First-principles data

[LAK on r²SCAN geometries] amorphous InGaZnO_x (In/Ga/Zn molar ratio 1/2/1), O atom (bonded to 1 In, 1 Ga and 2 Zn; 2.73 Å from the defect) at an O vacancy holding one H (charge -1; as H on metal; the missing O was bonded to 1 In, 2 Ga and 1 Zn; nearest metals Ga at 1.8 Å, In at 2.0 Å, In at 2.2 Å, Zn at 2.5 Å and In at 3.2 Å) (remark: such values missed their lab check; a learned potential made the glass; the structure isn't a minimum in HSE06; metals trap two of the electrons, and in HSE06 such forms are almost never as stable as charge +1): ¹⁷O quadrupole coupling C_Q (eQV_zz/h) = -2.17 MHz
[CCSD(T)//ωB97X-D3(BJ)] gas-phase DEA reaction SnF(NH2)2 + e⁻ → Sn(NH2)2⁻ + F (remark: not checked against measurements): thermochemical onset at 0 K = 3.01 eV
[r2SCAN meta-GGA] α-quartz SiO2, complex of arsenic at the silicon position and carbon at the silicon position (AsSi–CSi), charge state +1 (remark: such values missed their lab check): initial-state O 1s core-level binding energy shift relative to the pristine crystal for an atom 0.9 Å from the defect center = 0.24 eV, initial-state O 1s core-level binding energy shift relative to the pristine crystal for an atom 2.1 Å from the defect center = 2.79 eV, initial-state O 1s BE shift vs. pristine bulk (one atom at 2.4 Å from the defect center, lower-valued of 2 distinct environments there) = 2.75 eV, O 1s BE(defective) − BE(pristine), initial state only, single atom, higher-valued of 2 kinds of site at 2.4 Å from the defect centre = 2.87 eV, initial-state O 1s core-level binding energy shift relative to the pristine crystal for an atom 2.5 Å from the defect center = 1.51 eV, initial-state O 1s core-level binding energy shift relative to the pristine crystal for an atom 3.0 Å from the defect center = 1.57 eV
[HSE06//r²SCAN+rVV10] Si(111) with top-site H termination (one H per top Si atom) and 2.6 Cl per nm² substituted for H, reaction H(surface) + HCl(g) → Cl(surface) + H2(g), in-plane supercell area: 1.15 nm2 (remark: r2SCAN+rVV10 missed its lab check on metals): mean ΔE_rxn from zero up to this coverage = -0.66 eV, mean differential reaction energy over the coverage step from 0.9 per nm² to this coverage = -0.65 eV
[r²SCAN+rVV10] atomic fluorine on an amorphous HfO2 surface with 6.7 OH groups per nm², coverage of 0.84 × 10¹⁴ cm⁻² (remark: one small patch, and a learned potential made the glass): length of the shortest adsorbate-to-surface F-Hf bond = 1.97 Å
[HSE06 ΔSCF on r²SCAN+rVV10 geometries] β-Si3N4(0001) (6.0 NH2/nm², 6.0 NH/nm²), Cl atom (bonded to 3 F, and to N of the surface) of intact adsorbed ClF3, coverage 0.67 × 10¹⁴ cm⁻² (remark: its lab check passed, but had no case like this; at best metastable, as a reacted form is lower; less sure, as electrons probably drifted into a level that the hole pulls down): Cl 2p3/2 core-level binding energy (CLBE, from the surface's pre-adsorption vacuum level, aligned to one measured peak) = 207.67 eV
[LC-ωPBE-D3(BJ)/SMD//B3LYP-D4] the aqueous cleavage of the Ga-As bond of Ga(OH)2(H2O)-AsH2 (a cluster model of GaAs) by acid hydrolysis with H3O⁺, 3 further explicit waters, etchant at 1 mol/L, hydrolysis (remark: this method missed its lab check; the change with temperature is unreliable; the metal has fewer neighbors than in many solids, so may react far more easily than its film; the metal may hold too few waters; ωB97M-V's barriers on metals are below measured ones): log10 of the pseudo-first-order Eyring rate constant per bond in s⁻¹ at 80 °C and 1 mol/L etchant = 3.8, log10 of the pseudo-first-order Eyring rate constant per bond in s⁻¹ at 160 °C and 1 mol/L etchant = 3.4
[binary-encounter-Bethe (BEB) theory on Hartree-Fock orbitals with an ωB97M-V threshold] gaseous B(allyl)Cl2, name: (allyl)dichloroborane (remark: not checked against measurements): peak electron-impact TICS = 14.6 Å², electron energy at the ionization cross section maximum = 74 eV
[LAK on r²SCAN geometries] amorphous InGaZnO_x (In/Ga/Zn molar ratio 4/1/1), In atom (bonded to 6 O; 3.64 Å from the defect) at an O vacancy holding two H (charge +2; as one H on metal and a hydroxyl; the missing O was bonded to 3 In and 1 Zn; nearest metals Zn at 1.9 Å, In at 2.1 Å, In at 2.2 Å, In at 2.4 Å and In at 3.6 Å) (remark: such values missed their lab check, which had only other elements; a learned potential made the glass): indium-115 quadrupolar coupling C_Q = 98 MHz
[transition-state theory on ωB97M-V//r²SCAN+rVV10] amorphous Al2O3 film surface with an areal OH density of 7.2/nm², reaction [CH3S]* + Mo(CO)6 → [CH3S]Mo(CO)5* + CO at a full inhibitor layer of methanethiol (bound by MeSH + OH* → CH3S* + H2O; 4.5 per nm²), surface cell area 1.11 nm², p = 10 Pa (remark: not checked against measurements; one patch of a glass that a learned potential made; the slab has a lower form; with estimated vibrations): Arrhenius activation energy of the reaction from the adsorbed state at 250 °C = 1.24 eV, decadic logarithm of the rate coefficient in s⁻¹ for reaction out of the adsorbed state at 250 °C = 0.9, log10 of the reverse rate constant in s⁻¹ at 250 °C = 8.6, decadic logarithm of the reaction probability per incident molecule at 250 °C = -9.3
[r2SCAN meta-GGA] low-density non-crystalline InGaZnO4 (mass density 5.24 g/cm³), O atom (bonded to 3 In and 1 Ga; 2.66 Å from the defect) at interstitial H (charge +1; as a hydroxyl; nearest metals Zn at 2.4 Å, In at 2.6 Å, In at 2.9 Å, In at 3.1 Å and Ga at 3.2 Å) (remark: such values missed their lab check; a learned potential made the glass): ¹⁷O quadrupole coupling C_Q (eQV_zz/h) = -3.12 MHz, EFG asymmetry parameter η = 0.53
[harmonic transition-state theory on optB88-vdW//rev-vdW-DF2] *RhCl(PF3)2 → *Rh(PF3)2 + *Cl on NH*-precovered Rh(111), 5.7 NH* nm⁻², periodic surface cell of 1.57 square nanometres (remark: the same calculation in rev-vdW-DF2 missed its lab check on clean surfaces' barriers; may be too fast, as any rise to the separated fragments isn't counted): log10(k_f/s⁻¹) at 200 °C = 8.5, log10(k_f/s⁻¹) at 300 °C = 9.2, log10(k_f/s⁻¹) at 400 °C = 9.8, common logarithm of the reaction probability per surface collision from the gas phase at 300 °C, layer blocking not included = 0.0
[r2SCAN meta-GGA] tetragonal (P42/nmc) ZrO2 with Y on 6.25% of the cation sites, Ge on 3.12% of the cation sites and compensating vacancies on 1.56% of the O sites, stress-free, one quasi-random Zr29Y2GeO63 cell (remark: the same calculation in r2SCAN+rVV10 missed its lab check): average clamped static dielectric constant = 36.9, smallest principal value of ε_r^S (static) = 21.4, intermediate principal value of the clamped static dielectric tensor = 42.8, largest principal low-frequency dielectric constant, clamped (fixed strain) = 46.6
[r²SCAN-D4/SMD//B3LYP-D4] aqueous-phase scission of the silicon–oxygen bond in Si(OH)3-OSiH3 (a molecular model for SiO2) by H2O2 (whose oxygen–oxygen bond stays intact), extra explicit waters: 3, etchant: 1 M, mechanism: associative (remark: this method missed its lab check; the change with temperature is unreliable): log10 of the pseudo-first-order Eyring rate constant per bond in s⁻¹ at 80 °C and 1 mol/L etchant = -1.3
[optB88-vdW//rev-vdW-DF2] reaction chain-C6* → 2 CCC* on Ni-terminated δ-Ni2Si(100) (axes b < a < c), chain-C6: a chain of bare carbon atoms (remark: the same calculation in rev-vdW-DF2 missed its lab check; the surface itself rearranges; a much lower path may exist): energy barrier for the surface reaction from the adsorbed initial state = 2.10 eV
[rev-vdW-DF2 with HSE06 band edges] 2H-MoS2, iridium at the molybdenum position (IrMo), each chemical potential set to the energy per atom of the pure element (remark: not checked against measurements): E_form (E_F at midgap) = 4.30 eV, thermodynamically stable charge state at E_F = E_VBM + E_g/2 = 0.00 e
[ωB97M-V/SMD//B3LYP-D4 with no outer waters] aqueous [Ga(C4H5NO4)(H2O)3]⁺, octahedral, singlet, ligand bound by 1 amine N and 2 carboxyl O; ligand, in any protonation state: L-aspartate: highest occupied orbital eigenvalue ε_H = -10.384 eV, E_LUMO (possibly a diffuse state) = 0.375 eV, continuum solvation energy = -529.1 kJ/mol, dipole moment relative to the centre of mass = 24.45 D
[optB88-vdW//rev-vdW-DF2] reaction MoO(OH)* + H* → MoO* + H2O* on the Mo(111) surface (remark: this method puts whole depositions too far uphill): reaction energy at infinite separation of the adsorbed species = 1.48 eV
[transition-state theory on r²SCAN+rVV10] single Ru adatom on the Ag(110) surface (remark: this method missed its lab check on barriers; the adatom is metastable, as it's lower once it enters or rearranges the surface): hopping rate per path in the easiest direction at 25 °C = 74000 s⁻¹, hopping rate per path in the easiest direction at 100 °C = 2.4e+06 s⁻¹, hopping rate per path in the easiest direction at 250 °C = 1.3e+08 s⁻¹, hopping rate per path in the easiest direction at 400 °C = 1.1e+09 s⁻¹
[r²SCAN+rVV10] Zr-doped SrTiO3 perovskite (1 Zr replacing Ti per 4 f.u.), (001) film, +1% epitaxial strain, P1 structure (remark: not checked against measurements; for one orientation of the dopants): maximum atomic displacement of O relative to its ideal position = 0.32 Å
[RPBE//rev-vdW-DF2] dissociation of adsorbed SiH(CH3)3 into adsorbed Si(CH3)3 and H on Ir(111) (remark: the path may rise further; it probably has a faster way to split; only an estimate, as no saddle converged): apparent activation energy relative to the gas-phase reactant = 0.45 eV
[ωB97M-V//ωB97X-D3(BJ)] gas-phase dissociation ZrCl2(NMe2) → ZrCl(NMe2) + Cl (remark: not checked against measurements; a ground state's spin is unsure): ΔE_diss(0 K) = 5.49 eV
[LAK] molybdenum-electrode MIM stack, Mo(110)/a-Al2O3/Mo(110), interface no. 2 (remark: one small model of the interface; the same calculation in HSE06 failed its lab check): SBH for electrons at the metal/oxide contact = 1.45 eV
[RPBE] Si-terminated fluorite CoSi2(111) / CsCl-type IrAl(110) junction, listed from the bottom up, strained by up to 2.3%, each crystal's close-packed rows turned from the last one's by 9° (remark: the same calculation in r2SCAN missed its lab check; an idealized interface): work of adhesion W_ad of the CoSi2 (lower)/IrAl (upper) interface = 2.12 J/m²
[RPBE//rev-vdW-DF2] CH3O adsorbed on Al/Ni-terminated NiAl(110), periodic surface cell of 0.94 square nanometres (remark: not checked against measurements; the surface itself rearranges): adsorbate formation energy, averaged over all adsorbates at 8.5/nm², with respect to CH4(g), H2O(g) and H2(g) = 1.11 eV, adsorbate formation energy, averaged over all adsorbates at 9.6/nm², with respect to CH4(g), H2O(g) and H2(g) = 1.24 eV
[RPBE//r²SCAN+rVV10] Cu(100) slab, initially bare, with O surface coverage of 7.9 atoms per square nanometre, removal of one surface atom as CuO(g), in-plane supercell area: 1.01 nm2 (remark: not checked against measurements; an upper bound): energy of removal at the most favourable site found, using surface ligands where any are needed = 3.76 eV
[r2SCAN meta-GGA] diamond-cubic Ge, magnesium hopping between interstitial positions, path: the lowest for long-range travel, charge +2 (remark: this method missed its lab check): ΔV_m (> 0 if the migration barrier rises under compression) = 5.4 Å3, rate of change of the diffusion barrier with equibiaxial tensile strain in the (001) plane = -32 meV/%, (∂E_m/∂ε)_min over orientations, uniaxial stress along [110], tension positive = -32 meV/%, maximum strain derivative of the migration barrier over orientations, uniaxial stress along [110] (tensile strain positive) = 1 meV/%
[RPBE] gamma-ZrH (space group P42/mmc): lattice constant a = 3.260 Å, c-axis length = 5.032 Å; vs observed: a = 3.243, c = 4.948 Å (diffraction)
[HSE06-D3(BJ)//r²SCAN+rVV10] clean (10-10)-oriented slab of wurtzite ZnO, ligand transfer O* + SO2Cl2 → O-SO2Cl* + Cl*, which hands Cl to a top Zn atom (originally bonded to 3 O), in-plane supercell area: 1.34 nm2 (remark: not checked against measurements): E_a from the adsorbed state = 0.49 eV, transition-state energy relative to the separated reactants = -0.30 eV, activation barrier in the reverse direction = 3.00 eV, overall activation energy, taken as the largest climb from any state to a later one = 0.49 eV
[r²SCAN+rVV10] amorphous SiCN:H dielectric whose H atomic fraction is 39% (represented by Si36N22C28H54), reaction Si-N + H2 → Si-H + H-N of one molecule with one Si-N bond, at one 1.77 Å bond picked for a low product, with the attacked Si bonded to 1 H, 1 N and 2 C, and the leaving N to 1 H and 2 Si at angles of 114° and 121° to the bond, at the transition state (remark: the glass is a bond-switching model): Bader charge on Si at the site of attack = 2.74 e, atoms-in-molecules (AIM) net charge of the leaving nitrogen = -1.79 e, Bader charge q of the attacking H from the incoming molecule = -0.58 e, transferred-H Bader charge = 0.42 e
[HSE06 on r²SCAN+rVV10 geometries] WS2 monolayer on a polar single-layer CuInP2S6 substrate, cells: 2×2 on 1×1, strained to fit: polar layer, polar-layer dipole: away from WS2, contact side: Cu-free (remark: not checked against measurements): valence band maximum relative to the vacuum above (at K in the supercell's folded zone) = -6.126 eV, fraction of the VBM probability density in layer 1 from the bottom = 0.00 %, fraction of the VBM probability density in layer 2 from the bottom = 100 %, conduction-band minimum (CBM) at Γ in the folded zone, measured from the upper vacuum level = -4.806 eV, share of the CBM partial charge density in layer 1 from the bottom = 98 %, share of the CBM partial charge density in layer 2 from the bottom = 2 %
[DFT (PBEsol)] ordered Hf0.5Zr0.5O2 (space group Pc, monoclinic), palladium at an interstitial site (Pd_i), ordered alloy, lowest-energy configuration along the migration path (remark: a rival form or path lies close; not checked against measurements): lowest eigenvalue of the elastic dipole tensor in charge state 0 (positive for lattice expansion) = 10.4 eV, second-largest principal component of the elastic dipole tensor for charge state 0 (positive if the defect expands the lattice) = 19.2 eV, elastic dipole tensor, max. principal value (q = 0, > 0 for expansion) = 27.8 eV